First-principles data

When ZrICl [P-1, no. 2] is calculated with r2SCAN+D3(BJ)+SOC, the calculated band gap is 0.55 eV. We ran PET-MAD-S 1.6 (machine-learned potential) on Ga2InSc3N6 [Amm2, no. 38] and found that its lowest optical phonon at the zone centre (negative if imaginary) is -94.33 cm⁻¹. When Fe2USi2 [I4/mmm, no. 139] is calculated with DFT-PBEsol, the volume is 13.9 Å³ per atom. When CaIrO3-type MgGeO3 is calculated with DFT-PBEsol, the elastic Debye temperature is 595.1 K. We ran PBEsol+DMFT on Au2NiSn [R3m] (+3.6% shear strain between [1-100] and [0001]) and found that its largest lasting moment of a d shell in the paramagnet is 0.164 μB, its largest instantaneous moment of a d shell is 0.973 μB and its mass enhancement of the quasiparticles is 1.460. When Ni4PtPdMn4 [P4/m, no. 83] is calculated with DFT-HSE06 (remark: doubtful: it relaxed to a cell whose proportions differ from the given one's by over 8%), the calculated band gap is 0.00 eV. We ran DFT-HSE06 on CrFCl2 [Immm, no. 71] and found that its calculated band gap is 3.38 eV. When Au3Y4Sb [I4/mmm, no. 139] is calculated with DFT-PBEsol, the elastic constant C33 is 119.2 GPa, the elastic constant C44 is 8.75 GPa, the Poisson's ratio (Hill average) is 0.410, the longitudinal speed of sound in a polycrystal is 3.361 km/s, the transverse speed of sound in a polycrystal is 1.310 km/s and the elastic Debye temperature is 154.9 K. We ran r2SCAN+rVV10 on CuAg2Sc3 [P-3m1, no. 164] and found that its energy of formation is -0.26 eV per atom. We ran DFT-r2SCAN on RhZrHf4 [P4/mmm, no. 123] (-0.5% uniaxial strain parallel to [001]) and found that its reflectance at 589 nm is 50.23 %, its refractive index at 589 nm is 3.050, its extinction coefficient at 589 nm is 2.847, its refractive index at 193 nm is 1.483 and its extinction coefficient at 193 nm is 2.162. We ran DFT-r2SCAN on AgInS [R-3m, no. 166] and found that its volume is 24.4 Å³ per atom. When GaCuBeSe3 [Cc, no. 9] (biaxially strained by -0.5% in the (001) plane) is calculated with DFT-HSE06, the calculated smallest direct gap is 2.209 eV, the energy relative to the unstrained cell is 0.555 meV/atom and the mean in-plane stress, positive in tension is -0.767 GPa. When LaZrPt2Ge2 [P-3m1] is calculated with DFT-r2SCAN, the density is 10.51 g/cm³, the mean distance to the nearest neighbour is 2.711 Å, the lattice constant a is 4.369 Å, the lattice constant c is 7.319 Å and the mean distance from the Pt site to its 7 nearest neighbours is 2.744 Å. We ran r2SCAN-L on Al4Ni2Fe [I4/mmm, no. 139] and found that its density of states within about 0.2 eV of the Fermi level is 0.423 states/eV per atom, its spin polarisation near the Fermi level is 16.78 % and its largest spin moment on one atom is 1.306 μB. We ran DFT-HSE06 on PbRb2Se2 [Ibam, no. 72] (at the lattice parameters of Rb2PbTe2) and found that its calculated smallest direct gap is 2.127 eV and its hole mass (harmonic mean over directions) is 2.339 m_e. We ran DFT-PBEsol on Zr6RuC [P-1] and found that its bulk modulus is 119 GPa. We ran PET-MAD-S 1.6 (machine-learned potential) on AlGa4InAs6 [Pmm2, no. 25] and found that its bulk modulus is 63 GPa. When PtCo4Ti [F-43m, no. 216] is calculated with MACE-MPA-0 (machine-learned potential), the energy of formation is -0.28 eV per atom. When Ti2WZr2C5 [R-3m, no. 166] is calculated with HSE12s, the density of states within about 0.4 eV of the Fermi level is 0.169 states/eV per atom. When NiPdFe [C2/m, no. 12] is calculated with HISS, the net moment is 1.50 μB per atom. Experimentally, unstrained InPd2Mn (Fm-3m) has an ordered moment of 4.3 μB (powder, for Mn, neutron diffraction). When Heusler InPd2Mn (biaxially strained by +2% in the (001) plane) is calculated with SCAN+rVV10, the density of states within about 0.2 eV of the Fermi level is 0.430 states/eV per atom, the mean Fermi velocity is 7.922 10⁵ m/s, the spin polarisation near the Fermi level is -20.05 % and the largest spin moment on one atom is 4.156 μB. We ran optB86b-vdW+SOC on Co2Au2TeO6 [C2/m, no. 12] (biaxially strained by +3% in the (010) plane) and found that its net moment is 0.54 μB per atom. We ran BEEF-vdW on MnAu5 [Cmmm] and found that its density of states within about 0.2 eV of the Fermi level is 0.375 states/eV per atom, its spin polarisation near the Fermi level is -25.46 % and its largest spin moment on one atom is 4.049 μB. We ran r2SCAN+D4 on C6H6In2F2O4 [P-1, no. 2] and found that its mean electron mass is 0.97 electron masses.